Simulation summary

Cu (space group Fm-3m), at 12 GPa | PBEsol | mean atomic volume 10.6 Å³ per atom [measured: Cu (Fm-3m) at ambient pressure: volume 11.81 Å³/atom (diffraction)]
antifluorite Li2S (space group Fm-3m) | PBE+D2 | mean atomic volume 15.5 Å³ per atom [measured: volume 15.62 Å³/atom (diffraction)]
rhombohedral SbGaP2 (space group R3m) | PET-OMat-S (machine-learned potential) | mean atomic volume 26.8 Å³ per atom
rhombohedral KLaS2 (space group R-3m), +4.5% biaxial strain in the (0001) plane | PET-OMAD-S (machine-learned potential) | mean atomic volume 29.6 Å³ per atom [measured: unstrained KLaS2 (R-3m): volume 28.79 Å³/atom (300 K, diffraction)]